Simulation summary

* cubic Sr<sub>2</sub>Si (#225): GGA-PBEsol (remark: without LO-TO splitting) top zone-centre optical mode 180 1/cm
* TiSe (#187), in the TiS lattice: LDA (remark: without LO-TO splitting) top zone-centre optical mode 380 1/cm
* ordered AlAs<sub>0.5</sub>Sb<sub>0.5</sub> (#115), +1.2% isotropic strain within the (001) plane: HSE (remark: without LO-TO splitting) top zone-centre optical mode 360 1/cm
* TiRuPtCu (#47): MACE-MPA-0 (machine-learned potential) (remark: without LO-TO splitting) top zone-centre optical mode 226 1/cm
* MnFeAl<sub>2</sub> (#123): MACE-MPA-0 (machine-learned potential) (remark: without LO-TO splitting) top zone-centre optical mode 314 1/cm
* NiAs-type AuSn, ε = +1% along [0001], all other strain components zero: r²SCAN (remark: without LO-TO splitting) top zone-centre optical mode 149 1/cm
* CdPbP<sub>2</sub> (#122): GGA-PBEsol (remark: without LO-TO splitting) top zone-centre optical mode 306 1/cm
* FeZn (#221): LDA (remark: without LO-TO splitting) top zone-centre optical mode 291 1/cm
* MoPd3 (R-3m), +6.75% shear strain between [1-100] and [11-20]: r²SCAN (remark: without LO-TO splitting) top zone-centre optical mode 234 1/cm
* AsSeO (I4/mmm): HSE (remark: without LO-TO splitting) top zone-centre optical mode 407 1/cm
* Ca<sub>2</sub>BiBr (#166): SOGGA11 (remark: without LO-TO splitting) top zone-centre optical mode 189 1/cm
* ZrSnBr8 (P2): MACE-MPA-0+D3(BJ) (machine-learned potential) (remark: without LO-TO splitting) top zone-centre optical mode 276 1/cm
* CuNbO3 (C2/m), +2% biaxial strain in the (001) plane, other dimensions held: HSE (remark: without LO-TO splitting) top zone-centre optical mode 924 1/cm
* VSn<sub>2</sub>S<sub>3</sub>Se<sub>3</sub> (#146): r²SCAN+D3(BJ) (remark: without LO-TO splitting) top zone-centre optical mode 354 1/cm
* CdHg<sub>2</sub>Zn<sub>2</sub>Se<sub>5</sub> (#119), -1% isotropic strain within the (001) plane: PET-OMat-S (machine-learned potential) (remark: without LO-TO splitting) top zone-centre optical mode 204 1/cm
* S (P3221), +2.4% shear strain between [1-100] and [11-20]: rVV10 (remark: without LO-TO splitting) top zone-centre optical mode 472 1/cm [experiment: unstrained S (Fddd): highest zone-centre phonon = 477 cm⁻¹ (the highest of the modes with A_g symmetry, below 20 K, by vibrational spectroscopy)]
* BaLaFeO<sub>4</sub> (#107): r²SCAN (remark: without LO-TO splitting) top zone-centre optical mode 554 1/cm
* CdPbF<sub>6</sub> (#148): r²SCAN (remark: without LO-TO splitting) top zone-centre optical mode 540 1/cm
* Cu<sub>3</sub>PSe<sub>4</sub> (#215): PET-OMAD-S (machine-learned potential) (remark: without LO-TO splitting) top zone-centre optical mode 331 1/cm
* Rb3BrI2 (P-3m1), on the lattice of K3BrI2: GGA-PBEsol (remark: without LO-TO splitting) top zone-centre optical mode 115 1/cm
* SiC (#156), +1.5% isotropic strain within the (11-20) plane: PET-OMAD-S (machine-learned potential) (remark: without LO-TO splitting) top zone-centre optical mode 879 1/cm [experiment: unstrained SiC (3-layer polytype, F-43m): highest zone-centre phonon = 795 cm⁻¹ (Raman)]
* Cu3TaS2Te2 (Cmm2): PET-OMAD-S (machine-learned potential) (remark: without LO-TO splitting) top zone-centre optical mode 398 1/cm
* K4H2ClBr (P2/m), -1.5% biaxial strain in the (001) plane: GGA-PBEsol (remark: without LO-TO splitting) top zone-centre optical mode 620 1/cm
* KIrSe2 (P-3m1): SevenNet-l3i5 (machine-learned potential) (remark: without LO-TO splitting) top zone-centre optical mode 201 1/cm
* WV<sub>2</sub>C<sub>2</sub> (#166): GGA-PBEsol (remark: without LO-TO splitting) top zone-centre optical mode 653 1/cm
* alpha-WSnO<sub>4</sub>, +0.75% isotropic strain within the (100) plane: PET-OMAD-S (machine-learned potential) (remark: without LO-TO splitting) top zone-centre optical mode 941 1/cm [experiment: unstrained WSnO4 (Pnna): highest zone-centre phonon = 778 cm⁻¹ (powder, micro-Raman spectroscopy)]
* HfTiCN (#160), P = 7.5 GPa: PET-OMat-S (machine-learned potential) (remark: without LO-TO splitting) top zone-centre optical mode 692 1/cm
* In<sub>4</sub>NP<sub>3</sub> (#160), +3% isotropic strain within the (0001) plane: r²SCAN (remark: without LO-TO splitting) top zone-centre optical mode 501 1/cm
* Au<sub>2</sub>Ni<sub>4</sub>In<sub>2</sub>BC (#139): r²SCAN (remark: without LO-TO splitting) top zone-centre optical mode 694 1/cm
* MgTe (#225), +4.5% isotropic strain within the (111) plane: r²SCAN (remark: without LO-TO splitting) top zone-centre optical mode 108 1/cm [experiment: unstrained MgTe (phase not stated): zone-centre TO phonon = 235 cm⁻¹ (300 K, Raman spectroscopy)]
* hexagonal Br2ILi (P63/mmc, #194), -1% uniaxial strain along [1-100]: r²SCAN (remark: without LO-TO splitting) top zone-centre optical mode 259 1/cm
* alpha-KrF2 (I4/mmm), at 4 GPa: HSE06+D3 (remark: without LO-TO splitting) top zone-centre optical mode 536 1/cm